Calculated properties

AuInSn3 (Cc), ε = -1.5% along [001], all other strain components zero
functional: LAK
calculated band gap: 0.0 eV

Ge3Si3N8 (P-6), at 10 GPa
functional: HSE06@PBE
calculated smallest direct gap: 5.003 eV

NiAg (P-6m2)
functional: r²SCAN
energy of formation: 0.3 eV per atom

Ga4AsN3 (P-43m)
functional: CHGNet 0.3.0 (machine-learned potential)
volume: 15 Å³ per atom

MgSc2S4 thiospinel, I-42d symmetry prior to optimization
functional: PET-OMat-S (machine-learned potential)
energy relative to the I41/amd structure: -0.130 meV/atom

BaFe2P2 (I4/mmm), at a pressure of 2.5 GPa
functional: MACE-MPA-0 (machine-learned potential)
volume: 18 Å³ per atom
measured: BaFe2P2 (I4/mmm) at ambient pressure: volume 18.35 Å³/atom (diffraction)

K3TaNb2O9 (Cm)
functional: PBE
remark: doubtful: it includes the strain energy of another functional's geometry
energy of formation: -2.6 eV per atom

TaCrN2 (Pmm2)
functional: r²SCAN
density of states within about 0.2 eV of the Fermi level: 0.493 states/eV per atom
mean Fermi velocity: 1.639 10⁵ m/s
spin polarisation near the Fermi level: 87.17 %
largest spin moment on one atom: 1.393 μB